Simulation summary

Sr₂OI₂ (space group Ibam, #72) was studied in r²SCAN, where its static dielectric constant κ equals 10. anti-NiAs-type NbN was studied in r²SCAN, where its mean atomic volume equals 11 Å3/atom. When it is measured, the volume is 10.55 Å³/atom (diffraction). Within PBEsol, RbAgCdTe₂ (space group I4̄m2, #119) is found to have a K0 of 24 GPa. V (space group Pm-3n) was studied in N12-SX, where its electronic density of states near the Fermi level (within about 0.2 eV) equals 0.371 states/eV per atom. Within r²SCAN, Hg7S2Se2Te3 (space group C2/m) is found to have a calculated electronic band gap of 0.0 eV. CdTe (space group P4₂/mnm, #136) was studied in r²SCAN, where its theoretical density equals 5.368 g/cm3, its ⟨dNN⟩ equals 2.816 Å, its length of lattice vector a equals 7.975 Å, its cell parameter along the c axis equals 4.669 Å and its ⟨dNN⟩ (Te site, 4-fold coordination) equals 2.846 Å. As measured, CdTe (F-43m) has a density of 5.85 g/cm³ (300 K). Within r²SCAN+SOC, Tl2PtBr4Cl2 (space group I4/mmm) is found to have a ΔEf of -0.8 eV per atom. Within r²SCAN, SrGaAs (space group P3m1) (on the lattice of SrGaSb) is found to have a calculated minimum direct band gap of 0.957 eV. Within PBEsol, Zr₄GeC₂As (space group P6̄m2, #187) is found to have a G_Hill of 98.37 GPa, a modulus of elasticity (Hill average) of 245.4 GPa, an elastic tensor component C11 of 267.8 GPa, an elastic tensor component C12 of 89.81 GPa, an elastic tensor component C13 of 116.2 GPa and an elastic tensor component C33 of 279.0 GPa. La₂MnO₄ (space group I4/mmm, #139) (at a pressure of 16 GPa) was studied in PBEsol, where its mean atomic volume equals 13 Å3/atom. Within rSCAN, β1-Cu₃Al is found to have a calculated electronic band gap of 0.0 eV. Within HSE06, Ga4Al3P7 (space group R3m) is found to have a calculated electronic band gap of 2.1 eV.